Computed values

NiSnSeS2 (space group C2/m) by HSE06 hybrid DFT → computed band gap 2.0 eV
Al2PSb (space group R3m), 1 GPa by PBE0-1/3 → computed band gap 2.0 eV
TiSi3C4 (space group P3m1), uniaxial [0001] strain of +2.4% by DD-RSH-CAM → computed band gap 1.4 eV
ZrPtZn2 (space group Cmcm) by HSE06 hybrid DFT → computed band gap 0.0 eV
Sr2GeSe4 (space group P2_1/m) by HSE06 hybrid DFT → computed band gap 2.3 eV [lab value: Sr2GeSe4 (Ama2): band gap 2.0 eV (optical)]
Cu2SiO4 (space group I-42d), (001)-plane biaxial strain: +1.6% by MS-B86bl → computed band gap 0.0 eV
wurtzite magnesium telluride, 4 GPa by r2SCAN meta-GGA → computed band gap 3.5 eV [lab value: MgTe (β, wurtzite, P63mc) at ambient pressure: band gap 3.49 eV (direct)]
Pb4PBiO (space group I4mm) by HSE06 hybrid DFT → computed band gap 0.0 eV
AgGa4AlTe8 (space group P-42m) by HSE06 hybrid DFT → computed band gap 1.0 eV
La2P (space group Pnnm) by BLYP → computed band gap 0.0 eV
CsCl-type barium monotelluride, (001)-plane biaxial strain: -0.5% by r2SCAN meta-GGA → computed band gap 1.1 eV
AgZrZnSn (space group Pmmm), on the lattice of MgZrZnSn by BLYP → computed band gap 0.0 eV
CsKMg2As2 (space group P4mm) by r2SCAN meta-GGA → computed band gap 1.5 eV
TiMnTe4 (space group P-3m1), 1.5 GPa by HISS → computed band gap 0.0 eV
LuCu4Au (space group F-43m) by optB86b-vdW+SOC → computed band gap 0.0 eV
Si3Ge (space group C2/m) by r2SCAN meta-GGA → computed band gap 0.5 eV
SiSe2 (silicon(IV) selenide) (space group I-42d), +3.6% (001) biaxial strain, out-of-plane dimension fixed by HSE06 hybrid DFT → computed band gap 3.5 eV [lab value: unstrained SiSe2 (phase not stated): band gap 2.4 eV]
TaVCN (space group Imm2) by LDA+SOC → computed band gap 0.0 eV
Ge (germanium) (space group R-3m) by HSE06 hybrid DFT (remark: doubtful) → computed band gap 0.0 eV
Mg2Cd3S5 (space group R-3m), (10-10)-plane biaxial strain: -1% by SCAN0 → computed band gap 3.0 eV
GeSi4C5 (space group Imm2) by GFN1-xTB (tight binding) → computed band gap 2.0 eV
Si5CGe4 (space group R3m), uniaxial [0001] strain of -3% by DFT-LDA → computed band gap 0.0 eV
CrFeCoSn (space group F-43m) by HSE06 hybrid DFT → computed band gap 0.0 eV
MgTiPd2 (space group Fm-3m), constrained to the MgHfPd2 lattice by HSE06 hybrid DFT → computed band gap 0.0 eV
BaCrNiAs2 (space group I-4m2), 8 GPa by PBEsol+DMFT → computed band gap 0.0 eV
Sc4In3GaO12 (space group P-1) by HSE06 hybrid DFT → computed band gap 4.7 eV
LiAuH2 (space group R-3m), uniaxial strain ∥ [0001]: +3%, transverse dimensions constant by mBEEF → computed band gap 0.7 eV
HfPtS2Se2 (space group P3m1) by QSGW → computed band gap 1.3 eV
Ga3AlP4 (space group R3m), uniaxial [0001] strain of -1.6% by OFR2 → computed band gap 1.5 eV
Pd3Ag2AuO6 (space group P2/m) by HSE06 hybrid DFT → computed band gap 0.0 eV
Y2CuZnBi2O2 (space group P-4m2) by PBEsol+U → computed band gap 0.0 eV
CsHO (space group Cmc2_1) by DD-r2SCANH → computed band gap 7.5 eV